Within GGA-PBEsol, nitrogen on the oxygen site (next to 1 Ge and 2 Ti) in GeO$_{4}$Ti (space group No. 47) (on 1 of 24 sublattice sites) (remark: doubtful) is found to have a calculated largest energy gap near the Fermi level of 0.671 eV.
Measurements on undoped HgO (Pnma) find a band gap of 2.19 eV (photoconductivity). Beryllium on the mercury site in HgO (space group No. 154) (16.7% Be doping) was studied in rVV10, where its calculated largest energy gap near the Fermi level equals 1.192 eV and its calculated occupied-unoccupied gap equals 1.192 eV.
Ga$_{2}$Ge$_{2}$O$_{7}$ (space group No. 12) was studied in GGA-PBEsol, where its calculated largest energy gap near the Fermi level equals 2.472 eV and its calculated occupied-unoccupied gap equals 2.472 eV.
Magnesium on the indium site in InN$_{6}$Sc$_{3}$Y$_{2}$ (space group No. 47) (on 1 of 4 sublattice sites) was studied in HSE, where its calculated largest energy gap near the Fermi level equals 1.371 eV and its calculated occupied-unoccupied gap equals 0.000 eV.
Arsenic on the selenium site (next to 1 Li and 3 Zn) in LiSe$_{2}$TlZn (space group No. 156) (on 1 of 12 sublattice sites) was studied in HSE (remark: doubtful: the cells may be in different spin or electronic states, so their differences needn't come from the stated change), where its calculated largest energy gap near the Fermi level equals 1.086 eV.
Experiment gives Al0.5In0.5N (alloy, wurtzite, P63mc) an optical gap of 2.56 eV (film, sputtered on sapphire, degenerate n-type 10^20-10^21 cm-3, Burstein-Moss shifted). AlInN$_{2}$ (space group No. 25) was studied in HSE, where its calculated largest energy gap near the Fermi level equals 1.787 eV and its calculated occupied-unoccupied gap equals 1.787 eV.
Within B3PW91, Ge$_{2}$S$_{3}$Sb$_{4}$Te$_{5}$ (space group No. 8) (remark: doubtful) is found to have a calculated largest energy gap near the Fermi level of 0.423 eV and a calculated occupied-unoccupied gap of 0.423 eV.
Within DFT-LDA, a neutral Cl vacancy in a sheet of AsSeCl (36-atom cell) is found to have a calculated largest energy gap near the Fermi level of 0.696 eV.
A neutral Mg vacancy in MgY2HfO6 (space group R3) (40-atom cell) was studied in HSE, where its calculated largest energy gap near the Fermi level equals 4.345 eV, its calculated occupied-unoccupied gap equals 0.354 eV, its net spin magnetisation per cell equals 2 μB and its maximum site-projected spin moment equals 0.599 μB.
Within rVV10, Ge$_{2}$Si$_{9}$Sn (space group No. 8) is found to have a calculated largest energy gap near the Fermi level of 0.363 eV and a calculated occupied-unoccupied gap of 0.363 eV.
A neutral oxygen vacancy defect (site 1 of 4) in Cu$_{2}$H$_{2}$NaO$_{10}$Se$_{2}$ (space group No. 12) (calculated in a cell of 34 atoms) was studied in DFT-LDA, where its calculated largest energy gap near the Fermi level equals 1.389 eV and its calculated occupied-unoccupied gap equals 0.000 eV.
Within r²SCANh, a neutral Hg vacancy in CdHg2S3 (space group I-4m2) (30-atom cell) (remark: doubtful: the moment doesn't fit the electron count, so bands are partly filled on this k-mesh) is found to have a calculated largest energy gap near the Fermi level of 0.870 eV, a calculated occupied-unoccupied gap of 0.000 eV, a net spin magnetisation per cell of 0.750 μB and a maximum site-projected spin moment of 0.055 μB.
Within DFT-LDA, chlorine on the nitrogen site (site 3 of 3) in C$_{3}$N$_{6}$Y$_{2}$ (space group No. 12) (4.17% Cl doping) is found to have a calculated largest energy gap near the Fermi level of 2.358 eV and a calculated occupied-unoccupied gap of 2.358 eV.
Experimentally, undoped CdCu2GeS4 (wurtz-stannite, Pmn21) has a band gap of 2.0 eV (300 K, average or recommended value). Mercury on the cadmium site in wurtzite-stannite CdCu$_{2}$GeS$_{4}$ (space group No. 31) (12.5% Hg doping) was studied in GGA-PBEsol, where its calculated largest energy gap near the Fermi level equals 0.375 eV and its calculated occupied-unoccupied gap equals 0.375 eV.
Cobalt on the indium site in spinel CdIn$_{2}$O$_{4}$ (space group No. 227) (25% Co doping) was studied in evGW0@r²SCAN, where its calculated largest energy gap near the Fermi level equals 1.660 eV and its calculated occupied-unoccupied gap equals 1.660 eV.
Al$_{2}$Ca$_{2}$Se$_{5}$ (space group No. 164) was studied in HSE06+D3(BJ), where its calculated largest energy gap near the Fermi level equals 1.726 eV and its calculated occupied-unoccupied gap equals 1.726 eV.
Within HSE12s, cryolite-type F$_{6}$FeNa$_{3}$ is found to have a calculated largest energy gap near the Fermi level of 6.822 eV, a calculated occupied-unoccupied gap of 6.822 eV and a maximum site-projected spin moment of 4.346 μB.
A neutral P vacancy (next to 1 Ga and 3 In) in In5GaP6 (space group C222) (24-atom cell) was studied in HSE, where its calculated largest energy gap near the Fermi level equals 0.693 eV and its calculated occupied-unoccupied gap equals 0.000 eV.
Cadmium on the zinc site (site 2 of 2) in O$_{7}$Sn$_{2}$Zn$_{3}$ (space group No. 36) (on 1 of 12 sublattice sites) was studied in optB88-vdW, where its calculated largest energy gap near the Fermi level equals 1.280 eV and its calculated occupied-unoccupied gap equals 1.280 eV.
As measured, undoped LaO4P (P21/c) has a band gap of 8.7 eV. A neutral oxygen interstitial in hexagonal LaO$_{4}$P (calculated in a cell of 36 atoms) was studied in HSE, where its calculated largest energy gap near the Fermi level equals 6.769 eV and its calculated occupied-unoccupied gap equals 6.769 eV.
Tellurium on the chlorine site (site 4 of 4) in Cl$_{4}$CuLi$_{3}$ (space group No. 160) (on 1 of 16 sublattice sites) was studied in HSE, where its calculated largest energy gap near the Fermi level equals 3.055 eV, its calculated occupied-unoccupied gap equals 0.000 eV, its net spin magnetisation per cell equals 1 μB and its maximum site-projected spin moment equals 0.477 μB.
A neutral P-on-As antisite (site 4 of 5) in In3Al4P2As5 (space group Cm) (42-atom cell) was studied in HSE, where its calculated largest energy gap near the Fermi level equals 2.014 eV and its calculated occupied-unoccupied gap equals 2.014 eV.
Be3Zn3SeTe5 (space group P3m1) was studied in GW (G0W0 from r²SCAN), where its calculated largest energy gap near the Fermi level equals 2.225 eV and its calculated occupied-unoccupied gap equals 2.225 eV.
Within GW (G0W0 from r²SCAN), Al$_{2}$Ge$_{2}$O$_{8}$Sr (space group No. 147) is found to have a calculated largest energy gap near the Fermi level of 6.717 eV and a calculated occupied-unoccupied gap of 6.717 eV.
Germanium on the gallium site in GaI$_{2}$ (space group No. 12) (on 1 of 8 sublattice sites) was studied in HSE06+D3(BJ), where its calculated largest energy gap near the Fermi level equals 1.118 eV and its calculated occupied-unoccupied gap equals 0.000 eV.
Within HSE, CdRb$_{2}$S$_{4}$Zn$_{2}$ (space group No. 12) is found to have a calculated largest energy gap near the Fermi level of 2.913 eV and a calculated occupied-unoccupied gap of 2.913 eV.
Within r²SCANh, cadmium on the zinc site in Ag$_{2}$O$_{4}$SiZn (space group No. 7) (on 1 of 4 sublattice sites) is found to have a calculated largest energy gap near the Fermi level of 1.750 eV and a calculated occupied-unoccupied gap of 1.750 eV.
In the lab, undoped CuO2Sc (3-layer polytype, R-3m) shows an optical gap of 3.88 eV (powder, UV-vis absorption spectra). Lanthanum on the scandium site in rhombohedral CuO$_{2}$Sc (on 1 of 13 sublattice sites) was studied in GGA-PBEsol, where its calculated largest energy gap near the Fermi level equals 2.241 eV and its calculated occupied-unoccupied gap equals 2.241 eV.
Within HSE, Al substituting for Ga in Sc3GaO6 (space group Cmc21) (1 in 4) is found to have a calculated largest energy gap near the Fermi level of 5.871 eV and a calculated occupied-unoccupied gap of 5.871 eV.
Within MGGAC, Ca substituting for Y in YF3 (space group P-3c1) (1 in 6) is found to have a calculated largest energy gap near the Fermi level of 8.672 eV and a calculated occupied-unoccupied gap of 0.000 eV.
Indium on the tin site in CaPb$_{2}$SnTe$_{4}$ (space group No. 10) (on 1 of 4 sublattice sites) was studied in HSE, where its calculated largest energy gap near the Fermi level equals 0.297 eV and its calculated occupied-unoccupied gap equals 0.000 eV.
Experiment gives AlCaN3Si (Cmc21) an optical gap of 5.3 eV (powder, absorption edge, approximate, diffuse reflection). AlCaN$_{3}$Si (space group No. 4) was studied in evGW0@PBEsol, where its calculated largest energy gap near the Fermi level equals 5.369 eV and its calculated occupied-unoccupied gap equals 5.369 eV.